Computed values

AgLi5O4 in No. 12 by TM → median optical transition energy E_med 4.263 eV
FeCoPd6 in P4/mmm, -0.75% biaxial strain in the (001) plane by HSE03 → DOS within ~0.2 eV of E_F 0.490 states/eV per atom, spin polarization ratio near the Fermi energy -55.40 %, largest atomic spin magnetic moment 3.792 μ_B
TaSr2NO3 in No. 71, at 4 GPa by BEEF-vdW (remark: doubtful) → electron effective mass 0.27 m0
cotunnite-type CdF2, under biaxial strain of +2% in the (010) plane by HSE06 → atomic volume 12.8 Å3/atom [experiment: unstrained CdF2 (Fm-3m): volume = 13.03 Å³/atom (diffraction)]
r-BN in R3m, +1.5% shear strain between [1-100] and [11-20] by DD-RSH-CAM → calculated band gap 6.60 eV [experiment: unstrained BN (3-layer polytype, R3m): optical gap = 5.95 eV (8 K, micro-photoluminescence)]
CrTiP in No. 189 by MACE-MPA-0 (machine-learned potential) → formation energy -0.96 eV atom⁻¹
GaNi5P in No. 123, under biaxial strain of -2% in the (100) plane by HSE03 → atomic volume 11.0 Å3/atom
BiY2O2 in No. 139 by LAK → DOS within ~0.2 eV of E_F 0.114 states/eV per atom
Cs2SCl2Br4 in I4/mmm by PBEsol → atomic volume 31.6 Å3/atom
PbMnSr in No. 129, same cell size and shape as SrMnGe by PBEsol+SOC → DOS within ~0.2 eV of E_F 0.903 states/eV per atom, largest atomic spin magnetic moment 2.742 μ_B, magnitude of the largest atomic orbital magnetic moment 0.031 μ_B
Ir3FeNb4 in No. 139 by r²SCAN-L (remark: doubtful: it includes the strain energy of another functional's geometry) → formation energy -0.34 eV atom⁻¹
Co4Cr in No. 87 by PBEsol (remark: doubtful) → atomic volume 10.3 Å3/atom